DFT results

Calculations on ytterbium dodecaboride [Fm-3m] with HSE (remark: 4f levels left out) yield a calculated lowest direct band-gap energy E<sub>dir</sub> of 0.663 eV. In experiments on YbB12 (Fm-3m), the smallest direct gap is 0.18 eV (face-centered cubic, optical conductivity).

With DFT-LDA, we obtain for an isolated sheet of O<sub>3</sub>PdTe [P2<sub>1</sub>/m] (2-layer) a calculated lowest direct band-gap energy E<sub>dir</sub> of 1.004 eV.